DFT results

1. Y₂Si₂O₇ (space group P2₁/c, #14): DFT-r2SCAN volume per atom 13.0 A^3/atom; vs experiment: Y2Si2O7 (C2/m): volume 12.91 Å³/atom (100 K, diffraction)
2. Be₂Sn₂AsP₃ (space group C2, #5), C(P) center: a hydrogen-like model (on r2SCAN's band mass) (remark: a hydrogen-like estimate) acceptor ionization energy 0.03 eV, min(E_T − E_V, E_C − E_T) for the deepest defect level 0.03 eV
3. rubidium mercury arsenide RbHgAs (space group P6₃/mmc, #194): DFT-r2SCAN bulk modulus K 29 GPa
4. NaLaMgWO6 (space group C2/m): a fit to the RPA's screening (on r2SCAN's bands) range-separation parameter μ 1.40 Å⁻¹
5. nickel rhodium arsenide NiRhAs₆ (space group C2/m, #12), (100) surface, non-spin-polarized: r2SCAN+rVV10 γ_surf 0.98 J/m2
6. wolframite-type MnMoO4 (space group P2/c): r2SCAN+U+rVV10, without spin-orbit coupling, averaged at 300 K, over all directions direction-averaged hole mass 4.48 m₀
7. Bi₄SeS₅ (space group C2/m, #12), Cuᵢ center: a hydrogen-like model (on r2SCAN+rVV10's band mass) (remark: a hydrogen-like estimate) defect donor level below the conduction band edge 0.00 eV
8. Ti2WIn (space group P4/mmm), (001) surface: DFT-r2SCAN γ_surf 1.59 J/m2
9. LaNiGeH (space group P4/nmm, #129): DFT-r2SCAN rigidity modulus 40 GPa, Young's modulus (Y) 104 GPa
10. sodium lithium chromium oxide NaLi₂CrO₄ (space group I4̄2m, #121), (101) surface: DFT-r2SCAN H₂O adsorption energy with the functional used in this calculation -0.92 eV, NH₃ adsorption energy with the functional used in this calculation -0.75 eV, adsorption energy difference (H₂O minus NH₃) with the functional used in the calculation -0.18 eV
11. L21 Ir₂MnGa: DFT-r2SCAN signed spin polarisation of the current (majority +, minority −) 0.00 %, min. plasma freq. over all directions 3.45 eV, max. eigenvalue of the ω_p tensor 3.45 eV, resistivity × mean free path (ρλ) 20.8 10⁻¹⁶ Ω m², ρλ figure of merit along the optimum axis 20.8 10⁻¹⁶ Ω m², ρλ figure of merit along the least favorable axis 20.8 10⁻¹⁶ Ω m²
12. FeZn2 (space group Cmcm): DFT-r2SCAN formation energy E_f of the most favorable swap defect between two different elements 0.48 eV
13. potassium tin selenide K₂SnSe₃ (space group P1̄, #2): r2SCAN+rVV10 ΔE_f -1.04 eV per atom
14. Li₄Ir intermetallic (space group P4/mcc, #124): r2SCAN+rVV10 flatness of the minimum-surface-energy crystal shape 1, contribution of {001} to the surface area of the equilibrium crystal shape (ECS) 0.0 %
15. lanthanum iron nickel germanide LaFeNi₈Ge₄ (space group I4/mcm, #140): DFT-r2SCAN maximum local magnetic moment 2.82 Bohr magnetons, net magnetization 0.00 T, magnitude of the spin polarization at the Fermi level 0.00 %, energetic preference for ferromagnetism over the lowest-lying alternative ordering -63 meV per magnetic atom
16. Sr16SnSi7O32 (space group P1): r2SCAN0 theoretical density 4.68 g/cc, decomposition energy ΔE_d (compound minus competing phases) 29 meV/atom